- hexagonal YAlO3: r²SCAN mean electron mass 0.42 electron masses
- CuTlSSe [Pmm2, orthorhombic]: GGA-PBEsol computed band gap 0.00 eV
- WV3C4 [P-3m1, trigonal]: GFN1-xTB (tight binding) elastic constant C44 96.65 GPa
- KSbS2 [C2/c, monoclinic], shear strain of +3.38% between the [001] and [010] directions: HSE06@PBE computed smallest direct gap 2.335 eV [observed: unstrained KSbS2 (C2/c): band gap = 1.67 eV (polycrystal, 300 K, database entry flagged as not calculated)]